When Ti2TcPd5 in Pmmm is calculated with r2SCAN (remark: the magnetic order is undecided), the largest atom-resolved magnetic moment is 0.46 μB, the spontaneous magnetization is 0.00 T, the Fermi-level spin polarization magnitude is 0.00 % and the ferromagnetic stabilization energy relative to the lowest competing magnetic order is -4 meV per magnetic atom.
When CaTcSiO₅ in C2/c is calculated with r2SCAN, the largest atom-resolved magnetic moment is 1.49 μB, the spontaneous magnetization is 0.00 T and the ferromagnetic stabilization energy relative to the lowest competing magnetic order is -172 meV per magnetic atom.
When RuIr₂O₆ in P4₂/mnm is calculated with r2SCAN, the largest atom-resolved magnetic moment is 0.55 μB, the spontaneous magnetization is 0.03 T, the Fermi-level spin polarization magnitude is 3 % and the ferromagnetic stabilization energy relative to the lowest competing magnetic order is 11 meV per magnetic atom.
As measured, Mn3Sn (P63/mmc) has an ordered moment of 3 μB (hexagonal, AB-stacked breathing kagome, for Mn, neutron diffraction). When hexagonal Mn₃Sn is calculated with r2SCAN, the largest atom-resolved magnetic moment is 3.90 μB, the spontaneous magnetization is 0.00 T, the Fermi-level spin polarization magnitude is 0.00 % and the ferromagnetic stabilization energy relative to the lowest competing magnetic order is -37 meV per magnetic atom.
We ran r2SCAN on BaIrO₂ in Cmcm (remark: the magnetic order is undecided) and found that its largest atom-resolved magnetic moment is 0.16 μB, its spontaneous magnetization is 0.06 T, its Fermi-level spin polarization magnitude is 16 % and its ferromagnetic stabilization energy relative to the lowest competing magnetic order is -1 meV per magnetic atom.
When Fe₂Si₂O₇ in C2/m is calculated with r2SCAN+U, the largest atom-resolved magnetic moment is 4.01 μB, the spontaneous magnetization is 0.00 T and the ferromagnetic stabilization energy relative to the lowest competing magnetic order is -38 meV per magnetic atom.
We ran HSE06 on Ca₃Mn₃SnO₈ in R-3m and found that its largest atom-resolved magnetic moment is 4.33 μB, its spontaneous magnetization is 0.00 T and its ferromagnetic stabilization energy relative to the lowest competing magnetic order is -16 meV per magnetic atom.
We ran r2SCAN+U on Ni₇Al₂O₁₀ in Pmma and found that its largest atom-resolved magnetic moment is 1.66 μB, its spontaneous magnetization is 0.00 T and its ferromagnetic stabilization energy relative to the lowest competing magnetic order is -102 meV per magnetic atom.
We ran r2SCAN+U on ordered CsFeSn₀.₁₂₅Si₁.₈₇₅O₆ in P1 and found that its largest atom-resolved magnetic moment is 3.83 μB and its ferromagnetic stabilization energy relative to the lowest competing magnetic order is -5 meV per magnetic atom.
We ran HSEsol on In18RuMoReO36 in P3 (remark: the magnetic order is undecided) and found that its largest atom-resolved magnetic moment is 1.67 μB and its spontaneous magnetization is 0.05 T.
When Zn₂Fe₇O₁₂ in I4₁/amd is calculated with r2SCAN+U, the largest atom-resolved magnetic moment is 4.02 μB, the spontaneous magnetization is 1.33 T and the ferromagnetic stabilization energy relative to the lowest competing magnetic order is -45 meV per magnetic atom.
When CrRhO₃ in Pna2₁ is calculated with HSE06, the largest atom-resolved magnetic moment is 2.42 μB, the spontaneous magnetization is 0.72 T and the ferromagnetic stabilization energy relative to the lowest competing magnetic order is 2 meV per magnetic atom.